{"formula": "BaCuScS3", "sg": "Cmcm", "xc": "r2SCAN meta-GGA", "density ρ [g/cm^3]": 4.42, "energy relative to the most stable decomposition products [meV/atom]": -67, "E_coh [eV/atom]": 5.02}
{"formula": "Zn2SnSiSb4", "sg": "I-4", "xc": "HSE06 hybrid DFT", "calculated energy gap [eV]": 0.85}
{"formula": "BaSrO2", "sg": "R-3m", "xc": "HSE06 hybrid DFT", "calculated minimum vertical gap between the valence and conduction bands [eV]": 3.98}
{"formula": "B2 LuAu", "xc": "r2SCAN meta-GGA", "density ρ [g/cm^3]": 14.36, "energy relative to the most stable decomposition products [meV/atom]": 17, "E_coh [eV/atom]": 4.79, "total density of states (TDOS) at EF [per eV per atom]": 0.451}
{"formula": "SrLaEuNbO6", "sg": "P-1", "xc": "HSE06 hybrid DFT", "calculated energy gap [eV]": 1.69}
{"formula": "GaAl2N3", "sg": "Cm", "xc": "G₀W₀@r²SCAN, with spin-orbit coupling where it matters, averaged at 300 K, over all directions", "average effective mass of holes in one-shot GW [m₀]": 1.93}
{"formula": "inverse spinel Zn2SnO4", "sg": "Imma", "measured": "Zn2SnO4 (inverse cubic spinel, Fd-3m): bulk modulus = 150 GPa (300 K, high-pressure synchrotron powder XRD)", "xc": "r²SCAN+rVV10", "bulk modulus [GPa]": 168}
{"formula": "MgRu2Si2", "sg": "I4/mmm", "xc": "r2SCAN meta-GGA", "smallest principal value of the phonon-limited resistivity tensor at room temperature [μΩ·cm]": 12.28}
{"formula": "Y3Zr2N4", "sg": "P-3m1", "xc": "r2SCAN meta-GGA", "shear modulus [GPa]": 76, "Young's modulus [GPa]": 194}
{"formula": "CuNpTe2", "sg": "P21/c", "xc": "HSE06 hybrid DFT", "calculated energy gap [eV]": 0.94}
{"formula": "La3AlS6", "sg": "Cmc21", "xc": "r2SCAN meta-GGA", "lattice contribution to the thermal conductivity along a at room temperature (Boltzmann transport, r2SCAN functional) [W/m-K]": 3.01, "κL along b at room temperature (r2SCAN, phonon BTE) [W/m-K]": 2.40, "lattice thermal conductivity along the c axis at room temperature (BTE, r2SCAN) [W/m-K]": 3.50, "phonon MFP at 50% of cumulative κL at room temperature from the Boltzmann transport equation with r2SCAN [nm]": 73.6, "direction-averaged phonon thermal conductivity of the isotopically pure crystal at room temperature from the Boltzmann transport equation with r2SCAN [W/m-K]": 2.98, "r2SCAN BTE 4ph share of heat-carrying phonon scattering at room temperature [%]": 4.3}
{"formula": "Cd4Te3S", "sg": "P3m1", "xc": "HSE06 with spin-orbit coupling where it matters, at 300 K", "m*_DOS,h (HSE06) [m₀]": 0.53}
{"formula": "Mg3NiO4", "sg": "Pm-3m", "xc": "Boltzmann equation in r²SCAN", "wave-like tunneling fraction of the lattice thermal conductivity at room temperature from the Boltzmann transport equation with r2SCAN [%]": 1.57, "average frequency-normalised phonon linewidth at room temperature (Boltzmann transport, r2SCAN) [%]": 0.79}
{"formula": "TiFe7", "sg": "Pmmm", "xc": "r2SCAN meta-GGA", "density ρ [g/cm^3]": 7.52, "energy relative to the most stable decomposition products [meV/atom]": 31, "E_coh [eV/atom]": 4.72, "total density of states (TDOS) at EF [per eV per atom]": 0.78}
{"formula": "(110)-oriented NaSi2N3 surface", "sg": "Cmc21", "xc": "r²SCAN+rVV10", "ionization potential [eV]": 4.57}
{"formula": "rocksalt CaPo", "measured": "density = 6.04 g/cm³ (halite type)", "xc": "r2SCAN meta-GGA", "density ρ [g/cm^3]": 5.91, "E_coh [eV/atom]": 3.78}